{"compound": "PuRu", "space_group": "Pm-3m", "method": "PBEsol", "remark": "doubtful", "V/N [Å³ per atom]": 18.2, "lab value": "volume = 19.03 Å³/atom (diffraction)"}
{"compound": "Li2IrSi3 (10-10) surface", "space_group": "P6_3/mmc", "system": "4.3 Å thick layer", "method": "PBEsol", "specific surface energy [J m⁻²]": 1.03}
{"compound": "Ca2HgI4", "space_group": "R-3m", "system": "neutral Hg-site vacancy (V_Hg), 28-atom simulation cell, with respect to the elemental phases", "method": "HSE06", "remark": "doubtful: it includes the strain energy of another functional's geometry", "E_form [eV]": -0.18}
{"compound": "RuPdGa2", "space_group": "Fm-3m", "system": "neutral Pd-on-Ga antisite, 32-atom cell", "method": "LDA", "N(E) within ~0.4 eV of E_F [states/eV per atom]": 0.396}
{"compound": "AuSb4Te7", "space_group": "P-3m1", "system": "substitutional Sn on the Sb site (Sn_Sb) (site 2 of 2), 1 in every 12 substituted", "method": "r²SCAN+D3(BJ)", "energy of substitution [eV]": -0.24}
{"compound": "Y3Si (010) surface", "space_group": "Pnma", "system": "9.0 Å thick layer", "method": "HSE12s", "remark": "doubtful: it includes the strain energy of another functional's geometry", "specific surface energy [J m⁻²]": 1.14}
{"compound": "Hf5Rh4Cu", "space_group": "P4/mmm", "method": "PET-MAD-S 1.6 (machine-learned potential)", "B_0 [GPa]": 150}
{"compound": "Hf2SnSe5Te", "space_group": "Cm", "system": "neutral Se-site vacancy (V_Se) (site 4 of 5), 27-atom simulation cell, with respect to the elemental phases", "method": "HSE06+D3(BJ)", "remark": "doubtful: it includes the strain energy of another functional's geometry", "E_form [eV]": 2.13}
{"compound": "K2NiF4-type Sr2CrO4 (001) surface", "system": "18.8 Å thick layer", "method": "PBEsol", "workfunction [eV]": 2.53}
{"compound": "InAlP2 (110) surface", "space_group": "I-42d", "system": "6.0 Å thick layer", "method": "HSE06", "average distance from each atom to its closest neighbor [Å]": 2.378, "film thickness measured between the outermost atomic centers [Å]": 4.598, "minimum distance between any two atoms [Å]": 2.308}
{"compound": "Cd3Zn4O7", "space_group": "R3m", "system": "neutral Cd vacancy (site 2 of 3), 42-atom cell, from the pure elements", "method": "r²SCAN+rVV10", "remark": "doubtful: it includes the strain energy of another functional's geometry", "E_form [eV]": 5.55}
{"compound": "KBaSb (110) surface", "space_group": "F-43m", "system": "11.5 Å thick layer", "method": "HISS", "E_vac − E_CBM [eV]": 1.97}
{"compound": "K2NaInAs2", "space_group": "C2/c", "system": "substitutional P on the As site (P_As), 1 in every 8 substituted", "method": "r2SCAN", "computed maximum gap around the Fermi energy [eV]": 1.210, "computed energy separation between the highest filled and lowest empty states [eV]": 1.210}
{"compound": "Zr8CN2", "space_group": "C2/m", "method": "PET-OMAD-S (machine-learned potential)", "B_0 [GPa]": 128}
{"compound": "SrAu2SnSe2S2", "space_group": "C2", "method": "optB86b-vdW", "remark": "doubtful: it includes the strain energy of another functional's geometry", "alloy formation enthalpy from the I222 parent compounds SrAu2SnSe4 and SrAu2SnS4 [meV/atom]": 2.052}
{"compound": "SnGe3Se8", "space_group": "C2", "method": "BEEF-vdW", "conduction-band effective mass [m_0]": 0.33}
{"compound": "Ir3PtGa4", "space_group": "P4/mmm", "system": "neutral Ga on the Pt site (Ga_Pt), 32-atom simulation cell, with respect to the elemental phases", "method": "r2SCAN", "E_form [eV]": 2.10}
{"compound": "La2BiS (10-10) surface", "space_group": "R-3m", "system": "7.6 Å thick layer", "method": "PBEsol", "workfunction [eV]": 2.97}
{"compound": "InGaSb2", "space_group": "C222", "system": "neutral Ga-site vacancy (V_Ga) (site 2 of 2), 36-atom simulation cell, with respect to the elemental phases", "method": "HSE06", "remark": "doubtful: it includes the strain energy of another functional's geometry", "E_form [eV]": 0.52}
{"compound": "Y2Cr2C3", "space_group": "C2/m", "system": "P substituting for C (3-fold site), 1 in 12", "method": "r²SCAN+rVV10", "N(E) within ~0.4 eV of E_F [states/eV per atom]": 0.585}
{"compound": "Mg2HfGa5", "space_group": "P-1", "system": "neutral Hf-site vacancy (V_Hf), 32-atom simulation cell, with respect to the elemental phases", "method": "PBEsol", "remark": "doubtful", "E_form [eV]": 1.76}
{"compound": "potassium nitride", "space_group": "P6_3/mcm", "system": "substitutional P on the N site (P_N), 1 in every 6 substituted", "method": "vdW-DF-C09", "N(E) within ~0.4 eV of E_F [states/eV per atom]": 0.779}
{"compound": "VSn2S2Se4", "space_group": "Cm", "system": "sheet, 2 layers", "method": "LDA", "magnetic moment [μB per atom]": 0.06}
{"compound": "ScNbAs", "space_group": "P4/nmm", "system": "substitutional Ta on the Nb site (Ta_Nb), 1 in every 8 substituted", "method": "r2SCAN", "N(E) within ~0.4 eV of E_F [states/eV per atom]": 0.591}
{"compound": "ScNi", "system": "(110)-oriented film, roughly 9 Å in thickness, outermost Ni sites occupied by Pt", "method": "HSE06", "computed bandgap energy [eV]": 0.00}
{"compound": "6R-TaS2", "space_group": "R3m", "system": "Sb substituting for S (site 1 of 4), 1 in 16", "method": "HSE06+D3(BJ)", "remark": "doubtful: the cells may differ in a second way, such as a distortion that only some of them made, so their differences needn't come from the stated change", "energy of substitution [eV]": 2.15}
{"compound": "Hf3CoGe2 (100) surface", "space_group": "Pnma", "system": "5.3 Å thick layer", "method": "r2SCAN", "average distance from each atom to its closest neighbor [Å]": 2.509, "film thickness measured between the outermost atomic centers [Å]": 5.297, "minimum distance between any two atoms [Å]": 2.377}
{"compound": "cubic double perovskite strontium aluminum tantalate", "system": "substitutional H on the O site (H_O), 1 in every 24 substituted", "method": "r2SCAN", "total spin moment m_s of the cell [Bohr magnetons]": 1, "maximum site-projected spin moment [Bohr magnetons]": 0.530}
{"compound": "Hg2Zn3Te5 (100) surface", "space_group": "I-4m2", "system": "8.8 Å thick layer", "method": "LDA", "ionisation energy [eV]": 5.13}
{"compound": "FeNi3P2", "space_group": "C2/c", "method": "HSE06", "N(E) within ~0.4 eV of E_F [states/eV per atom]": 0.227}
{"compound": "Sr2CaI6", "system": "neutral Sr vacancy in a sheet, 45-atom cell", "method": "r2SCAN", "total spin moment m_s of the cell [Bohr magnetons]": 2, "maximum site-projected spin moment [Bohr magnetons]": 0.419}
{"compound": "Pt3TeS3Se2", "space_group": "P3m1", "method": "HSE06+D3(BJ)", "remark": "doubtful: it relaxed to a cell whose proportions differ from the given one's by over 8%", "N(E) within ~0.4 eV of E_F [states/eV per atom]": 0.179}